compound & space group & case & functional & cell volume per atom [Å³ per atom] & experimental value \\
\hline
ordered Sr₀.₂₅Ca₀.₇₅O & I4/mmm & - & HSE06 & 14.7 & - \\
ThSnN & P4/nmm & - & r2SCAN & 23.2 & - \\
Ta₁₆Ru₄₈Be & P3m1 & NM calculation & r2SCAN & 14.6 & - \\
NaTl₇S₈O₂₄F₈ & Cm & - & HSE06 & 17.3 & - \\
Sn₂Te₃ & Pnma & - & r2SCAN & 34.2 & - \\
HgCd₂O₃ & Immm & - & r2SCAN & 13.5 & - \\
NiSiO₃ & R3̄ & - & r2SCAN+U+rVV10 & 8.7 & - \\
K₂Ga₃ & I4/mmm & - & r2SCAN+rVV10 & 26.8 & - \\
Ti₂SiN & P6₃/mmc & - & r2SCAN & 12.2 & - \\
VCrC & P2₁2₁2 & - & r2SCAN & 10.2 & - \\
Y₅Sn₃ & P6₃/mcm & - & r2SCAN & 28.6 & volume 28.03 Å³/atom (diffraction) \\
TbNiGe₂ & Cmcm & - & PBEsol & 17.3 & volume 17.06 Å³/atom (diffraction) \\
Ta₅₄P & P4/mmm & NM calculation & r2SCAN & 18.1 & - \\
Ba7YAl16O32 & P1 & - & r2SCAN0 & 14.5 & - \\
V₃GeN & Cmcm & NM calculation & r2SCAN & 11.7 & - \\
Rh₁₈Zn₁₀GeB₈ & P4/mbm & - & r2SCAN & 12.1 & - \\